DFT results

ZrTi3Ge4Si4 (C2), uniaxially strained by +0.5% along [001] by DFT-PBE → volume per atom 16.0 Å3/atom
TiPtS2Se2 (P-3m1) by rev-vdW-DF2 → volume per atom 20.3 Å3/atom
WAg (Cmmm) by DFT-PBEsol → volume per atom 16.1 Å3/atom
InGaP2 (P3m1), -1.5% biaxial strain in the (0001) plane by DFT-PBEsol → volume per atom 22.2 Å3/atom
δ′-Ti2N (I41/amd) by PET-MAD-S 1.6 (machine-learned potential) → volume per atom 12.6 Å3/atom [measured: volume = 12.58 Å³/atom (diffraction)]
Ir3Co7 (P3m1), at 5 GPa by DFT-PBEsol (remark: doubtful: the cell isn't fully relaxed) → volume per atom 11.5 Å3/atom
W3SnS6Se2 (Pm), biaxial ε_∥ = +1%, (001) plane by PBE+D3(BJ) → volume per atom 19.7 Å3/atom
TiO2 (P42nm) by PBEsol+U → volume per atom 10.6 Å3/atom [measured: TiO2 (P42/mnm): volume = 10.39 Å³/atom (diffraction)]